Task: estimate the r2SCAN+rVV10 result for TiNbNi2Zn2 (space group P-3m1) (ε_[1-100] = -1%, uniaxial).
Answer: cell volume per atom 13 A^3/atom

Q: What does r²SCAN give for CO2 (space group Pna2_1)?
A: The minimum optical phonon frequency ω_min at the Γ point (imaginary modes negative) is 278.6 cm⁻¹, the isotropic average of the lattice thermal conductivity tensor at 300 K is 75.92 W/m·K and the direction-averaged lattice contribution to the thermal conductivity at 300 K with every element isotopically pure is 76.19 W/m·K.

Task: estimate the PET-MAD-S 1.6+D3(BJ) (machine-learned potential) result for BaYS2F (space group P4/mmm).
Answer: shear modulus (VRH average) 38.19 GPa, Hill-averaged Young's modulus 96.32 GPa, elastic stiffness constant C11 148.2 GPa, elastic stiffness constant C12 30.20 GPa, elastic stiffness constant C13 19.67 GPa and elastic stiffness constant C33 169.4 GPa

Task: estimate the GGA-PBEsol result for MgGe4O9 (space group C2).
Answer: CBM effective mass 0.31 mₑ

Task: estimate the PET-MAD-S 1.6 (machine-learned potential) result for MgZr2Au (space group P4mm).
Answer: minimum optical phonon frequency ω_min at the Γ point (imaginary modes negative) 84.78 cm⁻¹

Task: estimate the HSE result for CaHfO3 (space group Cmcm).
Answer: lattice parameter a 3.152 angstrom, lattice parameter b 10.40 angstrom, c 7.625 angstrom, density 7.087 g/cm3 and mean NN distance 2.131 angstrom

Q: What does PBEsol+D3 give for RbLi2CuSe2 (space group I4mm)?
A: The CBM effective mass is 0.33 mₑ.

Q: What does HSE give for CuIn4AlTe8 (space group P-42m)?
A: The calculated minimum vertical band gap is 1.179 eV.

Q: What does GGA-PBEsol give for CdHgZn3S5 (space group Imm2) (remark: without LO-TO splitting)?
A: The highest phonon wavenumber at q = 0 (without LO–TO splitting) is 316 cm⁻¹.

Q: What does HSE give for BaLaZn3In (space group P3m1)?
A: The electronic DOS in a window of about ±0.4 eV centered on the Fermi energy is 0.582 states/eV per atom and the highest zone-center phonon frequency of the computed cell is 163.9 cm⁻¹.

Task: estimate the GGA-PBEsol result for ScNiF6 (space group R-3) (at 6 GPa).
Answer: electronic DOS in a window of about ±0.2 eV centered on the Fermi energy 0.572 states/eV per atom, spin polarization P close to the Fermi level 100 % and highest spin magnetic moment among all atomic sites 0.792 μ_B

Task: estimate the GGA-PBEsol result for MnPb2 (space group I4/mcm) (+1.5% shear strain between [110] and [001]) (remark: without LO-TO splitting).
Answer: highest phonon wavenumber at q = 0 (without LO–TO splitting) 159 cm⁻¹

Q: What does r²SCAN give for SrNiTeO6 (space group P312)?
A: The CBM effective mass is 2.27 mₑ.

Q: What does SG4 give for β-GaS?
A: The calculated band gap Eg is 1.7 eV.
Experimentally, it has a band gap of 2.53 eV.

Task: estimate the AM05 result for SrNb2Se6 (space group C2/m) (remark: doubtful: it includes the strain energy of another functional's geometry).
Answer: E_f -0.9 eV per atom

Q: What does LDA give for AlB2-type ZrB2 ((10-10) in-plane biaxial strain of +1%)?
A: The electronic DOS in a window of about ±0.2 eV centered on the Fermi energy is 0.101 states/eV per atom, the strain-induced change in total energy is 3.980 meV/atom and the half-trace of the in-plane stress tensor (compression negative) is 6.319 GPa.

Task: estimate the HSE result for Mn5HgS2Te4 (space group P3m1) (remark: not the ground state).
Answer: density 4.890 g/cm3, mean NN distance 2.630 angstrom, lattice parameter a 4.406 angstrom, c 21.20 angstrom and avg. NN distance at the Mn site (4 neighbors) 2.671 angstrom

Task: estimate the r2SCAN+D3(BJ) result for GaTaO4 (space group C2/m) (remark: doubtful).
Answer: CBM effective mass 1.50 mₑ

Q: What does vdW-DF3-opt1 give for Ta3Sn (space group Pm-3n) ((001) in-plane biaxial strain of -3.6%)?
A: The cell volume per atom is 18 A^3/atom.
In experiments on unstrained Ta3Sn (Pm-3n), the volume is 18.36 Å³/atom (diffraction).

Task: estimate the PET-OMAD-S (machine-learned potential) result for Ru2HfSi (space group P4/mmm) (remark: doubtful: the cell and its end members may not have kept one structure).
Answer: excess enthalpy over a mechanical mixture of Pm-3m RuSi and Pm-3m RuHf -22.55 meV/atom

Task: estimate the LDA result for MgCd5Se6 (space group P3m1).
Answer: calculated band gap Eg 0.5 eV

Task: estimate the HSE result for La4Ga2Si3Ge3 (space group C2).
Answer: calculated band gap Eg 0.0 eV

Task: estimate the GGA-PBEsol result for HgAsP (space group R3m).
Answer: K0 26 GPa

Q: What does GGA-PBEsol give for FeGa2Al6 (space group P-62m)?
A: The elastic stiffness constant C13 is 58.84 GPa, the elastic stiffness constant C33 is 116.4 GPa, the elastic stiffness constant C44 is 42.46 GPa, the highest spin magnetic moment among all atomic sites is 0.443 μ_B, the Voigt-Reuss-Hill Poisson ratio ν_VRH is 0.277 and the longitudinal sound velocity vl (polycrystalline) is 6.009 km/s.

Q: What does r2SCAN+D3(BJ) give for cinnabar-type HgO?
A: The minimum optical phonon frequency ω_min at the Γ point (imaginary modes negative) is 39.66 cm⁻¹.

Task: estimate the MACE-MPA-0 (machine-learned potential) result for LaHgHfBi3 (space group P2_1/m) (remark: without LO-TO splitting).
Answer: highest phonon wavenumber at q = 0 (without LO–TO splitting) 120 cm⁻¹

Q: What does HSEsol give for CdPb3Se4 (space group Pm-3m)?
A: The calculated band gap Eg is 0.0 eV.

Q: What does HSE give for LaScS3 (space group Cmcm) (same cell size and shape as LaYS3)?
A: The calculated minimum vertical band gap is 1.990 eV.

Q: What does SevenNet-l3i5 (machine-learned potential) give for Cs2MoO2S2 (space group C2/c)?
A: The cell volume per atom is 32 A^3/atom.

Q: What does r²SCAN give for GaAl3N4 (space group R-3m) ((0001) in-plane biaxial strain of -3%)?
A: The lattice strain Δd/d0 of the (0001) planes is 0.611 %.

Q: What does HSE give for MgTi5 (space group P-6m2) (at 10 GPa) (remark: without LO-TO splitting)?
A: The highest phonon wavenumber at q = 0 (without LO–TO splitting) is 329 cm⁻¹.

Task: estimate the r²SCAN result for Zn2Ga2Sn2BiSb5 (space group C2).
Answer: E_f -0.1 eV per atom